| Crystal | Symmetry | Functional | Result | experimental value |
|---|---|---|---|---|
| Ni$_{6}$BAs$_{2}$ | P$\bar{6}$2m | RPBE | density of states within about 0.2 eV of the Fermi energy 0.262 states/eV per atom | - |
| hcp Ni | P6$_{3}$/mmc | LDA | density of states within about 0.2 eV of the Fermi energy 1.915 states/eV per atom; ⟨v$_{F}$⟩ 2.061 10⁵ m/s; spin polarization ratio near the Fermi energy -83.20 %; largest local magnetic moment (spin contribution) 0.648 μ_B; total energy with respect to the face-centered cubic phase 26.75 meV per atom | Ni (Fm-3m): ordered moment 0.62 μB (for Ni, neutron scattering) |